We ran DFT (r2SCAN) on zircon-type ScAsO4 and found that its mean atomic volume is 12 A^3/atom.
We ran r2SCAN0 on Ba7 O32 Sn1 Sr8 (P1) and found that its mean atomic volume is 16 A^3/atom.
We ran hybrid DFT (HSE06) on t-ZrO2 and found that its mean atomic volume is 11 A^3/atom. Measurements on it find a volume of 11.16 Å³/atom (diffraction).
When Ba1 O5 Tm2 Zn1 (Pnma) is calculated with hybrid DFT (HSE06), the mean atomic volume is 13 A^3/atom. Measurements on Ba1 O5 Tm2 Zn1 (Pnma) find a volume of 13.57 Å³/atom (diffraction).